Simulation summary

Calculations on matlockite-type SrFCl (space group No. 129) with DFT (PBE) yield a volume per atom of 20 A^3/atom. Experimentally, it has a volume of 19.74 Å³/atom (diffraction).
With DFT (PBE), we obtain for Zn<sub>2</sub>Mg<sub>5</sub>O<sub>7</sub> (space group No. 12) (biaxially strained by -1.5% in the (100) plane) an average electron effective mass of 0.30 mₑ.
Calculations on SrB<sub>6</sub> (space group No. 221) with DFT (r2SCAN) yield a polycrystalline P-wave velocity of 9.533 km/s, a polycrystalline transverse sound velocity of 5.896 km/s and a Debye temperature (elastic) of 883.9 K. Experimentally, it has a Debye temperature of 889 K.
With DFT (PBEsol), we obtain for NbBiFeLiO<sub>6</sub> (space group No. 6) a net spin moment of 0.5 μ_B/atom.
Calculations on InNi<sub>2</sub>Sb (space group No. 4) (P = 12 GPa) with DFT (PBEsol) yield a longest Sb bond length in the first coordination shell of 2.653 Å and a relative volume change of -8.988 %.
With DFT (PBE), we obtain for ZrHfSiO<sub>6</sub> (space group No. 156) a formation energy per atom of -2.8 eV per atom.
With DFT (PBE), we obtain for WCoP (space group No. 62) (biaxially strained by +2.4% in the (001) plane) a longest Co bond length in the first coordination shell of 2.357 Å and an out-of-plane strain normal to (001) of -1.833 %.
Calculations on In<sub>5</sub>Sb<sub>3</sub>As<sub>2</sub> (space group No. 119) (biaxially strained by -0.75% in the (001) plane) with DFT (PBE) yield an average of the two in-plane principal stresses (tension taken as positive) of -0.452 GPa.
With PBE+U, we obtain for HgMn<sub>11</sub>O<sub>16</sub> (space group No. 5) a volume per atom of 12 A^3/atom.
With CHGNet 0.3.0+D3(BJ) (machine-learned potential), we obtain for Ruddlesden-Popper SnBa<sub>2</sub>O<sub>4</sub> (biaxially strained by -3.6% in the (001) plane) a lowest zone-centre optic mode frequency (negative when imaginary) of 62.49 1/cm.
Calculations on AuCuSn2 (space group P-6m2) (-1.6% biaxial strain in the (0001) plane) with DFT (PBE) yield an out-of-plane strain normal to (0001) of 1.306 %.
Calculations on Pb2TiMnO6 (space group P4/mmm) with PET-OMat-S (machine-learned potential) yield a lowest zone-centre optic mode frequency (negative when imaginary) of -158.3 1/cm.